[r²SCAN] Sc₃TiPd₄ [I4/mmm, no. 139], biaxially strained by -1% in the (001) plane: average DOS within approximately ±0.2 eV of the Fermi level = 0.845 states/eV per atom, elastic strain energy = 1.945 meV per atom, mean in-plane normal stress in the tension-positive convention = -1.379 GPa
[TPSS] Ca₈Pt [Fm3̄m, no. 225], constrained to the Ca₈Co lattice (remark: doubtful): average DOS within approximately ±0.2 eV of the Fermi level = 0.921 states/eV per atom
[BEEF-vdW] SrPdO₃ [P6₃/mmc, no. 194], constrained to the BaPdO₃ lattice: theoretical E_gap = 1.35 eV
[r²SCAN] SnO₂ [Fd3̄m, no. 227], uniaxial [110] strain of -1.2%: volume = 14.8 Å³ per atom; vs measured: unstrained SnO2 (P42/mnm): volume 11.92 Å³/atom (diffraction)
[r²SCAN] Mg₃BN₃ [P4/mmm, no. 123]: CBM effective mass = 0.30 m_e
[r2SCAN0] ordered LiTaSe₀.₅Te₁.₅ [P3m1, no. 156], at p = 4 GPa: theoretical E_gap = 1.68 eV
[HSE] MnN [I4/mmm], +2% biaxial strain in the (001) plane: average DOS within approximately ±0.4 eV of the Fermi level = 0.203 states/eV per atom, maximum site-projected spin moment = 3.583 μ_B; vs measured: unstrained MnN (theta-MnN, tetragonally distorted NaCl type, I4/mmm): ordered moment 3.3 μB (for Mn, 300 K, neutron powder diffraction)
[GGA-PBEsol] Al2NbB4 [Immm]: volume = 9.5 Å³ per atom
[r²SCAN] CaNiSn [P4/nmm, no. 129]: average DOS within approximately ±0.2 eV of the Fermi level = 0.701 states/eV per atom
[HSE] Mn₅CoNi [R3m, no. 160]: theoretical E_gap = 0.00 eV
[HISS] Rb₂Ge₃Te₅ [C2/m, no. 12]: volume = 36.2 Å³ per atom
[rVV10] CH₃SiNO [Pnma, no. 62], biaxially strained by +2% in the (001) plane: theoretical minimum direct band gap = 5.487 eV
[r²SCAN] chalcopyrite CuBSe2 [I-42d], -3% biaxial strain in the (001) plane: median of the energy distribution of optical transitions = 5.056 eV, elastic strain energy = 14.92 meV per atom, mean in-plane normal stress in the tension-positive convention = -4.851 GPa
[GGA-PBEsol] AgIn2BiSe2 [I-4m2] (remark: without LO-TO splitting): maximum zone-center phonon frequency (no LO-TO splitting) = 186 cm⁻¹
[rVV10] CsCl-type NpAs: net magnetic moment μ = 1.98 μB per atom
[PBE0] PbO [Fm3̄m, no. 225], constrained to the BaO lattice: theoretical E_gap = 1.22 eV; vs measured: unstrained PbO (phase not stated): band gap 2.8 eV
[rVV10] Mn₂Fe₃In₄ [P3̄m1, no. 164], at p = 12 GPa: volume = 15.0 Å³ per atom
[r2SCAN-L] AgAlTe2 [I-42d], -3% biaxial strain in the (100) plane: CBM effective mass = 0.15 m_e
[GGA-PBEsol] ZrTi₂N [Cmmm, no. 65]: average DOS within approximately ±0.2 eV of the Fermi level = 0.441 states/eV per atom, mean magnitude of the group velocity on the Fermi surface = 3.654 10⁵ m/s, polycrystalline shear modulus in the Voigt-Reuss-Hill approximation = 91.32 GPa, Young's modulus (Voigt–Reuss–Hill average) = 227.4 GPa, Poisson's ratio (Hill) = 0.245, aggregate compressional wave velocity V_P = 6.906 km/s
[r²SCAN] CO₂ [Cc, no. 9]: shortest distance between carbon and a neighbouring atom = 1.383 Å
[GGA-PBEsol] Bi3RuAl2O9 [P-3m1]: minimum optical phonon frequency ω_min at the Γ point (imaginary modes negative) = -205.7 cm⁻¹
[r²SCAN] RbMgP [P4/nmm, no. 129]: elastic stiffness constant C13 = 16.10 GPa, elastic stiffness constant C33 = 37.17 GPa, elastic stiffness constant C44 = 13.00 GPa, Poisson's ratio (Hill) = 0.222, aggregate compressional wave velocity V_P = 4.360 km/s, transverse wave speed c_T in a polycrystalline solid = 2.607 km/s
[r²SCAN] CuGa₂PSe₂ [I4̄m2, no. 119]: theoretical density = 5.099 g/cc, average nearest-neighbor distance = 2.379 Å, lattice parameter a = 3.898 Å, length of lattice vector c = 16.80 Å, average distance from the Ga site to its 4 nearest neighbors = 2.403 Å
[MACE-MPA-0 (machine-learned potential)] LaAlP₂O₆ [R3̄m, no. 166]: volume = 11.8 Å³ per atom